HfSc₂MgO₆ (R3); MN15; calculated smallest direct gap: 8.191 eV
In₃Ru (P4₂/mnm); LDA (VWN); calculated smallest direct gap: 0.568 eV
Zn₂Cd₂MgTe₅ (I4̄m2); DFT-HSE06; calculated smallest direct gap: 2.049 eV
SrZrAs2O8 (C2/m), at 12 GPa; DFT-HSE06; calculated smallest direct gap: 5.662 eV
β-GaSe (P63/mmc); evGW@r2SCAN; calculated smallest direct gap: 2.455 eV; vs experiment: smallest direct gap = 1.97 eV (powder, diffuse reflectance)
Cu₂ScLuO₂Se₂ (P4mm); DFT-HSE06; calculated smallest direct gap: 2.253 eV
B₇N₅As₂ (I4̄m2); DFT-r2SCAN; calculated smallest direct gap: 0.619 eV
Ag₂Y₂Se₃S (Cm), at 2 gigapascals; DFT-HSE06; calculated smallest direct gap: 2.602 eV
SnPbNa₂Cl₆ (R3), -3% strain along the [0001] axis, no transverse cell relaxation; DFT-HSE06; calculated smallest direct gap: 4.444 eV
Sr₄AsBiO (I4mm); HSEsol; calculated smallest direct gap: 1.708 eV
AgCuZnGeS4 (I-4); DFT-r2SCAN; calculated smallest direct gap: 0.729 eV
TlNO3 (R3m); HSE12s; calculated smallest direct gap: 5.342 eV